DFT results

Formula	Space group	Case	measured	Method	Remark	Result
orthorhombic HfZr3O8	Amm2	(010) biaxial strain, ε = -1%	-	HSE06@PBE	-	computed band gap Eg 6.12 eV
wurtzite GaSb	P63mc	-	GaSb (zinc blende, F-43m): highest zone-centre phonon 225.6 cm⁻¹ (Raman scattering)	PET-OMat-S (machine-learned potential)	without LO-TO splitting	maximum zone-center phonon frequency (no LO-TO splitting) 210 cm⁻¹